Crystal  Symmetry  Case  Method  Remark  Result  experiment
HfV₃CN₂  Imm2  -  r²SCAN  -  volumetric mass density 8.208 g/cc; mean nearest-neighbor separation 2.005 Å; lattice constant a 4.247 Å; lattice parameter b 4.312 Å; unit cell dimension c 8.205 Å; mean radius of the first coordination shell around the vanadium site 2.097 Å  -
CdPt₂Si₂  C2/m  -  r2SCAN+rVV10  -  volume per atom 16.8 Å³ per atom  -
Pb₃Zn₃Se₅Te  P3m1  -  r2SCAN-L  -  me* 0.87 m₀  -
Ga₂AlAsBi₂  P3m1  -  PBEsol  -  volume per atom 28.7 Å³ per atom  -
MnRuNiAl  F-43m  +2.25% [001] uniaxial strain, lateral dimensions fixed  HSE06  -  DOS within ~0.2 eV of EF 0.356 states/eV per atom; spin polarization P close to the Fermi level 24.31 %; maximum site-projected spin moment 4.023 μ_B; energy difference ΔE with respect to the unstrained lattice 5.223 meV/atom; tension-positive uniaxial stress 5.601 GPa  -
Ba6ZrSe8  Fm-3m  -  optB88-vdW  -  me* 0.63 m₀  -
Sr₄BrCl₇  Pm  -  PBEsol  -  volume per atom 30.0 Å³ per atom  -
Ti₃AlC  Pm-3m  -  PBEsol+DMFT  -  max. long-lived d moment (PM state) 0.124 μ_B; maximum instantaneous local moment of a d shell 1.601 μ_B; m*/m_band 1.184  -
BaSrAgBi  F-43m  +4.5% biaxial strain in the (111) plane  PET-OMAD-S (machine-learned potential)  -  energy difference ΔE with respect to the unstrained lattice 22.44 meV/atom; avg. in-plane stress (+ = tension) 2.272 GPa  -
Hf₂PS₂  R-3m  -  rVV10  -  bulk modulus 54 GPa  -
VNi  P2₁/m  +1.6% [010] uniaxial strain, lateral dimensions fixed  r²SCAN  -  wavenumber of the lowest-lying optical phonon at the Brillouin zone centre (negative if imaginary) 131.0 cm^-1  -
SnGe  Imm2  [010], [100] shear strain component = +1.12%  GFN1-xTB (tight binding)  -  energy difference ΔE with respect to the unstrained lattice 0.229 meV/atom; shear component of the stress tensor 0.234 GPa  -
YScV₂O₈  I-4  -  LDA  -  shear sound speed (polycrystalline) 3.502 km/s; Debye temperature ΘD from the average sound velocity 533.6 K  -
HfRu₂TiO₈  Cmm2  -  r²SCAN  without LO-TO splitting  highest phonon wavenumber at q = 0 (without LO–TO splitting) 755 cm^-1  -
NaRbBi2S4  C2  -  PBEsol  -  shear sound speed (polycrystalline) 1.419 km/s; Debye temperature ΘD from the average sound velocity 155.3 K  -
Mg₂ZnTe₃  Cmc2₁  -  HSE06  doubtful: it includes the strain energy of another functional's geometry  E_mix (ref. ZnTe and MgTe, both P63mc) 7.291 meV/atom  -
Ge₄S₂SeTe  Cm  at 1.5 gigapascals  PBEsol  -  volume per atom 21.1 Å³ per atom  -
Cd₃ZnSTe₃  R3m  -  Stillinger-Weber (force field)  -  elastic constant C44 20.59 GPa; Poisson's ratio νH in the Hill approximation 0.296; longitudinal sound speed in the polycrystalline material 3.751 km/s; shear sound speed (polycrystalline) 2.019 km/s; Debye temperature ΘD from the average sound velocity 215.7 K  -
Fe₂Sb₂O₇  C2/m  at the lattice parameters of Fe₂As₂O₇  PBEsol+SOC  -  net magnetic moment μ 0.75 Bohr magnetons per atom  -
Y₃AsTe₂  P-3m1  -  r²SCAN  -  volume per atom 27.7 Å³ per atom  -
InGaBAlAs₄  Pm  -  HSE06  -  calculated smallest direct gap 0.467 eV; reciprocal of the direction-averaged inverse hole effective mass 0.123 m₀  -
WTiAl₁₀  P312  -  PBEsol  -  formation enthalpy -0.17 eV per atom  -
GaAl4N2As3  R3m  -0.75% biaxial strain in the (0001) plane  r2SCAN+SOC  -  DOS within ~0.2 eV of EF 0.041 states/eV per atom; energy difference ΔE with respect to the unstrained lattice 1.270 meV/atom; avg. in-plane stress (+ = tension) -1.534 GPa  -
Mn₂HgSeTe₂  Cm  -  MACE-MPA-0 (machine-learned potential)  not the ground state  volume per atom 31.9 Å³ per atom  -
GdPd2In  Fm-3m  +1% biaxial strain in the (001) plane  optB88-vdW+U  -  volume per atom 20.1 Å³ per atom  unstrained GdPd2In (Fm-3m): volume = 19.27 Å³/atom (diffraction)
L12 Mn₃Ge  Pm-3m  +2.4% [001] uniaxial strain, lateral dimensions fixed  HSE06  doubtful  energy difference ΔE with respect to the unstrained lattice 3.565 meV/atom; tension-positive uniaxial stress 2.426 GPa  -
Mg₃ZnO₄  P4/nmm  -  PET-OMAD-S (machine-learned potential)  -  volume per atom 9.5 Å³ per atom  -
Mg₂PdAg  Fm-3m  -  HSE06  doubtful: it includes the strain energy of another functional's geometry  formation enthalpy -0.55 eV per atom  -
Co3Pt6Cu2Ni  C2/m  -  PBEsol  -  formation enthalpy -0.06 eV per atom  -
Mg₂PtZn  P4/mmm  -  PBEsol  -  formation enthalpy -0.47 eV per atom  -
SiGe  P3m1  at 3 gigapascals  GFN1-xTB (tight binding)  -  calculated electronic band gap 0.33 eV  Si0.5Ge0.5 (alloy, amorphous): optical gap = 1.45 eV (film, hydrogenated a-Si,Ge:H, about 50 at.% Ge, glow discharge, Tauc plot)
HfZr₂O₃  P-62c  -  PBEsol  -  volume per atom 12.5 Å³ per atom  -